Compound; Space group; System; Method; Result; measured
In2GaAlSb4; Pmm2; neutral Al-on-In antisite, 32-atom cell; PBE; "mean outward shift of the defect site's first shell of neighbours -0.126 Å; largest shift of a host atom 0.129 Å"; -
(11-20)-oriented ZnGeN2 surface; No. 160; 9.7-Å-thick slab; r2SCANh; calculated smallest direct gap 1.095 eV; bulk ZnGeN2 (Pna21): band gap 3.2 eV (powder, diffuse reflectance at room temperature)